[r2SCAN+rVV10 with independent particles and HSE06's gap, where absorption reaches 1 per μm] orthorhombic CsErZnSe₃ (space group Cmcm, No. 63), based on the r²SCAN-rVV10 crystal structure (remark: by direct transitions alone, 0.15 eV above the indirect gap; 4f levels left out): calculated optical band gap = 3.20 eV; vs experiment: optical gap 2.56 eV (for the face normal to the 10.9 Å axis, at an unstated temperature, by optical absorption, on a single crystal)